Computed values

Formula, Space group, Case, Functional, Remark, Volume per atom [Å³ per atom], experiment
AlCr3Mn2S8, "R-3m, #166", -, DFT-PBEsol, -, 17.4, -
Zn2Mg2S3Se, "Cmm2, #35", -, DFT-PBEsol, -, 21.6, -
Al5Cu2Ta, "I4/mmm, #139", under 6 GPa pressure, DFT-HSE06, -, 14.0, -
AgZn2ScSe4, Pm, -, vdW-DF-C09, -, 24.9, -
Ni2MgO3, "C2/m, #12", -, rigid-ion Morse (force field), -, 9.3, -
NiPdIn2, Pmm2, +0.5% biaxial strain in the (001) plane, DFT-PBEsol, -, 16.1, -
In2Ga5P5Sb2, R3m, -, DFT-r2SCAN, -, 24.2, -
Tl3K2, "I4/mmm, #139", -, DFT-PBEsol, -, 38.1, -
Mg4S2SeTe, P3m1, -, MACE-MPA-0 (machine-learned potential), -, 26.9, -
Ti4AuC2As, P-6m2, -, DFT-PBEsol, -, 13.2, -
AuPd4, Immm, -, DFT-HSE06, doubtful: it relaxed to a cell whose proportions differ from the given one's by over 8%, 15.5, -
C10H6Cl2N2S2, P-1, at 1 GPa, PET-OMAD-S+D3(BJ) (machine-learned potential), -, 11.1, "C10H6Cl2N2S2 (P-1) at ambient pressure: volume = 12.72 Å³/atom (153 K, diffraction)"